DFT results

Compound, Space group, System, Functional, Remark, Theoretical band-gap energy [eV], observed
bismuthinite (bismuth sulphide), "Pnma, No. 62", "under uniaxial strain of -2.4% in the [001] direction, other dimensions fixed", r²SCAN+D3(BJ)-ATM, -, 1.6, "unstrained Bi2S3 (orthorhombic, Pnma): band gap = 1.3 eV"
W3Mo3Pt2, P-4m2, -, HSE06, -, 0.0, -
Mg2CdZnO4, P4mm, -4.5% biaxial strain in the (001) plane, B3LYP, -, 2.1, -
PtCuPSe2, "Cmc2_1, No. 36", -, HSE06, doubtful, 0.3, -
In2Al4P3As3, P3m1, "+2% biaxial strain in the (0001) plane, other dimensions held", PBEsol, -, 0.8, -
LaSc2InN4, Pmmm, -, HSEsol, -, 0.8, -
wurtzite CdTe, P63mc, -, PBEsol, -, 0.7, "CdTe (P63mc): band gap = 1.47 eV (film, UV-Vis absorption)"
NaTaAs2, "I-42d, No. 122", -, HSE06, -, 1.2, -
SnGe, "P6_3mc, No. 186", under uniaxial strain of -0.5% in the [0001] direction, PBEsol+SOC, -, 0.0, -
LiIn2SbTe2, "I-4m2, No. 119", under biaxial strain of +0.75% in the (110) plane, HSE06, -, 1.1, -
BaAuZn2Si, I4mm, -, HSEsol+SOC, -, 0.0, -
Zn3NCl2I, "Pm, No. 6", -, r²SCAN, -, 1.9, -
MgYIr2Ga2, "P-3m1, No. 164", under biaxial strain of +2% in the (0001) plane, SCAN+rVV10, -, 0.0, -
Mg2Cd2HgTe5, R3m, -1.2% biaxial strain in the (0001) plane, HSE06, -, 1.3, -
lutetium orthoniobate, "I4_1/amd, No. 141", at 6 GPa, LDA, -, 4.0, -
In2Ga2AsSb3, "Cm, No. 8", at 3 GPa, PBEsol, -, 0.0, -
ScRh2Si2, "I4/mmm, No. 139", keeping the ScCu2Si2 lattice, HISS, -, 0.0, -
CsSeO4, P-1, -, OFR2, doubtful: it relaxed to a cell whose proportions differ from the given one's by over 8%, 3.3, -
Hg2Cd3S4Se, "R3m, No. 160", under biaxial strain of +3% in the (0001) plane, HISS, -, 1.2, -
K2Na2ZrS3Se, "Cm, No. 8", -, DD-r²SCANH, -, 5.4, -
carbon dioxide, "Pnma, No. 62", at 3 GPa, M06-2X, -, 11.3, -
CdHgZn2Te4, R3m, -, B1WC, -, 1.0, -
SnSiO4, Cmmm, -1.5% biaxial strain in the (001) plane, PBEsol, -, 2.4, -
NiAuIn, "Imma, No. 74", -, HISS+SOC, -, 0.0, -